Computed values

Hf3VO8 (C2/m, No. 12), +2% uniaxial strain along [010] / DFT (PBEsol) / distance from Hf to its farthest first-shell neighbor: 2.119 angstrom / strain averaged over the two transverse directions: -0.686 %
hafnium ditelluride (HfTe2), two-dimensional crystal / revPBE / E_vac − EF: 4.5 eV
LiPtIn2 (Fm-3m, No. 225) / DFT (PBE) / average volume per atom: 18 Å³/atom
GaB3N2As2 (Pmm2, No. 25) / rVV10 (remark: without LO-TO splitting) / highest Γ-point phonon frequency: 1378 cm^-1
In5N2P2As (I-4m2, No. 119), +2% biaxial strain in the (001) plane / PET-OMAD-S (machine-learned potential) / strain energy Es: 5.189 meV atom⁻¹ / average in-plane stress (σxx + σyy)/2 (tensile > 0): 1.895 GPa
ordered Sn0.4Si0.6 (Cm, No. 8), +1% biaxial strain in the (001) plane / DFT-LDA / strain energy Es: 1.922 meV atom⁻¹ / average in-plane stress (σxx + σyy)/2 (tensile > 0): 1.208 GPa
TaTi2Co6 (C222) / r2SCAN meta-GGA / magnetization M: 0.6 Bohr magnetons per atom
Sn4ZnS5 (I4/mmm, No. 139), on the lattice of Sn4ZnSe5 / HSE06 hybrid DFT / calculated Eg (direct): 1.620 eV
tetragonal rutile vanadium dioxide, +2.4% uniaxial strain along [001], other dimensions held / DFT (PBEsol) / ⟨dNN⟩: 1.925 angstrom / distance from oxygen to the closest atom in its first coordination shell: 1.925 angstrom / distance from O to its farthest first-shell neighbor: 1.929 angstrom
TiWO5 (Amm2, No. 38) / r2SCAN meta-GGA / formation enthalpy: -2.6 eV/atom
platinum silicide (PtSi) (Pmmn, No. 59), on the lattice of NiSi / DFT (PBEsol) / N(EF): 0.081 states/eV per atom
Hf4C3N (R-3m, No. 166) / DFT (PBEsol) / average volume per atom: 12 Å³/atom
magnesium hafnate (MgHfO3) (I4/mcm, No. 140) / DFT (PBE) (remark: doubtful) / formation enthalpy: -2.9 eV/atom
PbSiO4 (P21) / WC / calculated Eg (direct): 1.103 eV
β-gallium nitride, +2.4% biaxial strain in the (001) plane / DFT-LDA / average volume per atom: 11 Å³/atom; vs experiment: unstrained GaN (P63mc): volume 11.52 Å³/atom (diffraction)
ordered CoGe0.5Si0.5 (P2_1, No. 4), +0.5% uniaxial strain along [010] / DFT (PBE) / lattice constant a: 4.522 angstrom / unit-cell edge length b: 4.553 angstrom / lattice constant c: 4.537 angstrom / D_calc: 7.772 g/cm³ / ⟨dNN⟩: 2.341 angstrom / distance from silicon to the closest atom in its first coordination shell: 2.321 angstrom
ZrHf2NbN4 (Cmmm, No. 65), +1.2% uniaxial strain along [010] / DFT (PBEsol) / mean density of states in a window of roughly ±0.2 eV centred on EF: 0.364 states/eV per atom / strain energy Es: 2.732 meV atom⁻¹ / longitudinal stress in uniaxial tension (+) or compression (−): 6.777 GPa
NaBaCeAsO6 (F-43m, No. 216), -1.5% biaxial strain in the (001) plane / HSE06 hybrid DFT / calculated bandgap energy: 3.8 eV
Ba3HfSn2O9 (P4/mmm), -0.5% uniaxial strain along [110] / PET-MAD-S 1.6 (machine-learned potential) / strain energy Es: 0.257 meV atom⁻¹ / longitudinal stress in uniaxial tension (+) or compression (−): -1.207 GPa
GeTiO4 (Cmmm, No. 65), on the lattice of GeSiO4 / DFT (PBE) / lowest zone-center optical phonon frequency (negative if imaginary): -102.6 cm^-1 / mean clamped-ion dielectric constant: 5.578 / directionally averaged long-wavelength refractive index: 2.362
PbFe2SnO6 (R3, No. 146), -2.4% uniaxial strain along [0001] / DFT (PBEsol) / lattice constant a: 5.417 angstrom / lattice constant c: 13.76 angstrom / D_calc: 7.602 g/cm³ / ⟨dNN⟩: 2.004 angstrom / distance from lead to the closest atom in its first coordination shell: 2.408 angstrom / distance from Pb to its farthest first-shell neighbor: 2.581 angstrom
CdSnF4 (R-3m, No. 166) / rev-vdW-DF2 / D_calc: 5.720 g/cm³ / ⟨dNN⟩: 2.371 angstrom / lattice constant a: 4.003 angstrom / lattice constant c: 19.27 angstrom / mean distance between the fluorine site and the 3 closest atoms: 2.422 angstrom
HfSiC2 (R3m, No. 160) / PET-OMAD-S (machine-learned potential) (remark: doubtful: the cell is unstable against strain in DFT) / K0: 166 GPa
K2TaNbO6 (P4/mmm) / MACE-MPA-0 (machine-learned potential) / Hill shear modulus: 107.2 GPa / modulus of elasticity (Hill average): 264.9 GPa / energy per atom referenced to the Amm2 structure: 2.76 meV atom⁻¹ / νH: 0.236 / isotropic aggregate VP: 7.422 km s⁻¹ / polycrystalline transverse sound velocity: 4.364 km s⁻¹